[DFT-r2SCAN] Cu3AsO4 (I-42m, no. 121): volume = 12 Å³ per atom
[DFT-HSE06] LiBi2OsO6 (R3, no. 146): volume = 13 Å³ per atom
[DFT-r2SCAN] FeCoPd2As2 (P-4m2, no. 115): volume = 14 Å³ per atom
[DFT-r2SCAN] K3Na2Hf3Ti4Te14 (P-3m1, no. 164): volume = 30 Å³ per atom
[DFT-r2SCAN] rock-salt VC (Fm-3m, no. 225): volume = 9 Å³ per atom; vs experiment: volume = 9.14 Å³/atom (diffraction)
[DFT-r2SCAN] V8WGe (P2/m, no. 10): volume = 14 Å³ per atom
[r2SCAN+U+rVV10] CuFeO(OH)2F (P1, no. 1): volume = 9 Å³ per atom
[DFT-r2SCAN] 6H-SiC: volume = 10 Å³ per atom; vs experiment: volume = 10.36 Å³/atom (6-layer polytype, diffraction)
[DFT-r2SCAN] TiNbSn2 (C2, no. 5): volume = 20 Å³ per atom
[r2SCAN+rVV10] Ge2Se5 (P2/c, no. 13): volume = 29 Å³ per atom
[r2SCAN+rVV10] Sb2SiS5 (P2_1/c, no. 14): volume = 26 Å³ per atom
[r2SCAN+rVV10] MoSiO5 (P2_1, no. 4): volume = 13 Å³ per atom
[DFT-r2SCAN] MgMnF6 (R-3): volume = 12 Å³ per atom
[r2SCAN+U] ZnV3O7 (Pnma, no. 62): volume = 12 Å³ per atom
[DFT-r2SCAN] BaNb2Ni (Cmce): volume = 29 Å³ per atom
[r2SCAN+U+rVV10] Cu3VO4 (I-42m, no. 121): volume = 12 Å³ per atom